DFT results

With HISS, we obtain for BaPbHf2O6 (space group Cm) a highest zone-center phonon frequency of the computed cell of 656.0 1/cm.

With DFT-r2SCAN, we obtain for BeCl₃Rb (space group Cmc2₁) (uniaxially strained by +1.6% along [001]) an avg. transverse strain εT of -0.537 %.

With SevenNet-l3i5 (machine-learned potential), we obtain for C₃NbTiW (space group P3m1) a ΔHf of -0.5 eV per atom.

In experiments on CuInSe2 (I-42d), the Poisson's ratio is 0.35 (polycrystal, 295 K, from pulse-echo speeds of sound). With DFT-PBEsol, we obtain for CuInSe2 (space group I-42m) an elastic stiffness c33 of 31.15 GPa, an elastic stiffness c44 of 4.43 GPa and a VRH Poisson's ratio of 0.323.

With DFT-HSE06, we obtain for In₂NiPd (space group P4/mmm) an electronic DOS in a window of about ±0.4 eV centered on the Fermi energy of 0.332 states/eV per atom.

With DFT-PBEsol, we obtain for AsB₄N₂P (space group P3m1) (external pressure of 3 GPa) an electronic DOS in a window of about ±0.2 eV centered on the Fermi energy of 0.087 states/eV per atom.

With DFT-PBEsol, we obtain for Fr4Au4Se3S (space group Imm2) (at 1.5 GPa) an orientationally averaged electronic relative permittivity εr,∞ of 5.318 and a directionally averaged long-wavelength refractive index of 2.306.

With DD-r2SCANH, we obtain for Na₂SbScTe₄ (space group P2/m) a calculated minimum direct band gap of 1.718 eV.

Calculations on Cl₂CoO₂Sr₂ (space group I4/mmm) with r2SCAN-L (remark: doubtful: it includes the strain energy of another functional's geometry) yield a ΔHf of -2.3 eV per atom.

With DFT-PBEsol, we obtain for Cu2GeS2Se (space group Imm2) (-1% biaxial strain in the (001) plane) an electronic DOS in a window of about ±0.2 eV centered on the Fermi energy of 0.058 states/eV per atom, an E_strain of 1.132 meV per atom and a mean in-plane stress (negative in compression) of -0.969 GPa.

With MACE-MPA-0 (machine-learned potential), we obtain for BaCaO₆ScTa (space group F-43m) a highest zone-center phonon frequency of the computed cell of 820.8 1/cm.

Calculations on Ag₃Al₄Ti (space group P4/mmm) (with the lattice vectors of Ag₃CoAl₄) with optB86b-vdW yield an electronic DOS in a window of about ±0.2 eV centered on the Fermi energy of 0.310 states/eV per atom.

With r2SCAN+SOC, we obtain for Ru (space group Cmcm) an electronic DOS in a window of about ±0.4 eV centered on the Fermi energy of 0.790 states/eV per atom.

Calculations on BaSrAsI (space group R3m) with optB88-vdW yield a V/N of 39 Å³ per atom.

Calculations on BiGa₆N₂P₂Sb (space group P1) with PET-OMat-S (machine-learned potential) yield a compression modulus of 73 GPa.

With DFT (LDA), we obtain for Hg₃Mg₂S₄Te (space group R3m) (remark: doubtful: it includes the strain energy of another functional's geometry) a ΔHf of -0.6 eV per atom.

With DFT-PBEsol, we obtain for Ge₃S₃Se₂Sn₃Te (space group Cm) a compression modulus of 46 GPa.

When In0.8Ga0.2As (alloy, zinc blende, F-43m) is measured, the band gap is 0.51 eV (film, 300 K, photoluminescence). Calculations on ordered In₀.₈Ga₀.₂As (space group Imm2) with DFT-HSE06 yield a calculated band gap Eg of 0.4 eV.

With DFT-r2SCAN, we obtain for Pd₂PtZn (space group Pmmm) a ΔHf of -0.3 eV per atom.

Calculations on Al₃Nb₂ (space group Fdd2) with DFT (LDA) (remark: doubtful: it includes the strain energy of another functional's geometry) yield a ΔHf of -0.3 eV per atom.

Calculations on AgAlScZn (space group F-43m) (with the lattice vectors of ScCuZnAl) with DFT-HSE06 yield an electronic DOS in a window of about ±0.2 eV centered on the Fermi energy of 0.237 states/eV per atom and an average band velocity magnitude at EF of 9.839 10⁵ m/s.

With DFT (LDA), we obtain for In3AlAs3Sb (space group Pmm2) (remark: without LO-TO splitting) an ω_max(Γ) of 339 1/cm.

With OFR2, we obtain for GeIn₂Pd₃ (space group P6/mmm) a V/N of 19 Å³ per atom.

As measured, Cu2GeTe3 (phase not stated) has a formation enthalpy of -92 kJ/mol (298 K, EMF). Calculations on Cu₂GeTe₃ (space group P31m) with revTPSS (remark: doubtful: it includes the strain energy of another functional's geometry) yield a ΔHf of 0.1 eV per atom.

With DFT-r2SCAN, we obtain for CoCu₅ (space group Cmmm) (with the lattice vectors of PdCu₅) an electronic DOS in a window of about ±0.2 eV centered on the Fermi energy of 0.350 states/eV per atom, a spin polarisation near the Fermi level of -16.29 % and a largest atomic spin magnetic moment of 1.888 μ_B.

With r2SCAN+D3(BJ), we obtain for N₂SiZn (space group R3m) (external pressure of 10 GPa) a lattice constant a of 2.997 angstrom, a lattice constant c of 15.28 angstrom, a mass density of 5.095 g/cm3, an average nearest-neighbor distance of 1.750 angstrom, a shortest center-to-vertex distance in the N coordination polyhedron of 1.626 angstrom and a longest N bond length in the first coordination shell of 2.037 angstrom.

With DFT-PBEsol, we obtain for As₂Ru₂Sr (space group I4/mmm) a ρ × λ parallel to the c axis of 18.21 10⁻¹⁶ Ω m².

Measurements on BiOF (P4/nmm) find a band gap of 3.64 eV. Calculations on BiOF (space group R-3m) with DFT-PBEsol yield a calculated band gap Eg of 2.9 eV.

Calculations on C₂NTi₃ (space group P-3m1) with MACE-MPA-0 (machine-learned potential) yield a V/N of 10 Å³ per atom.

Calculations on Au₂NbV (space group P4/mmm) with HISS yield a V/N of 16 Å³ per atom.

With DFT-HSE06, we obtain for Al₃As₂SbSe₃Zn₃ (space group Cm) a V/N of 24 Å³ per atom.

Calculations on Ba₄BiO₈Ta (space group Cmmm) with GW (G₀W₀@r2SCAN) yield a calculated minimum direct band gap of 3.313 eV.